Cu2ReBr6 [Pnn2, no. 34] was studied in r2SCAN+rVV10, where its volume equals 26 Å³ per atom.
Co7GeF16 [Pm, no. 6] was studied in r2SCAN+U, where its volume equals 12 Å³ per atom.
Sc8InSeS11 [P-3m1, no. 164] was studied in r2SCAN, where its volume equals 24 Å³ per atom.
Within r2SCAN, CaLuSi2 [Pmma] is found to have a volume of 22 Å³ per atom.
Within r2SCAN+rVV10, NpS2 [P-3m1] is found to have a volume of 27 Å³ per atom.
Within r2SCAN, Na3ScIn2S6 [C2/m, no. 12] is found to have a volume of 21 Å³ per atom.
GeSe2 [Fdd2] was studied in r2SCAN+rVV10, where its volume equals 29 Å³ per atom.
Within HSE06, Cs2LiGe3As [R3m, no. 160] is found to have a volume of 32 Å³ per atom.
Within PBEsol, SrMgRuSi2 [P4/nmm, no. 129] is found to have a volume of 19 Å³ per atom.
Within r2SCAN, AuInS2 [R-3m, no. 166] is found to have a volume of 24 Å³ per atom.
Bi2S [P-3m1, no. 164] was studied in r2SCAN+rVV10, where its volume equals 30 Å³ per atom.
Within r2SCAN, TaAu2 [I4/mmm] is found to have a volume of 18 Å³ per atom.
MgSi4C4O [R3m, no. 160] was studied in HSEsol, where its volume equals 10 Å³ per atom.
Within r2SCAN, CuInMo2O8 [P-1, no. 2] is found to have a volume of 17 Å³ per atom. As measured, CuInMo2O8 (C2/c) has a volume of 11.46 Å³/atom (diffraction).
Si39P2Se40S39 [P1, no. 1] was studied in vdW-DF3-opt2, where its volume equals 24 Å³ per atom.
Within r2SCAN+rVV10, Mg2N [P63mc, no. 186] is found to have a volume of 15 Å³ per atom.
Within r2SCAN, Gd2Co2I [P63/mmc, no. 194] is found to have a volume of 24 Å³ per atom.
Gd7Cu16TaO32 [P1] was studied in r2SCAN+U, where its volume equals 11 Å³ per atom.
Mn3Ni3Al2 [R3m, no. 160] was studied in r2SCAN, where its volume equals 12 Å³ per atom.
Within r2SCAN, KBa5BiZn3Ge5O21 [P21] is found to have a volume of 17 Å³ per atom.
Within HSE06+D3, BiBS3 [R-3, no. 148] is found to have a volume of 22 Å³ per atom.
Within r2SCAN, FeCo5Al4 [P4/mmm, no. 123] is found to have a volume of 11 Å³ per atom.
Within r2SCAN, PbTaO2N [P31, no. 144] is found to have a volume of 14 Å³ per atom.
Na5In2SbTe4S4 [P2, no. 3] was studied in r2SCAN, where its volume equals 30 Å³ per atom.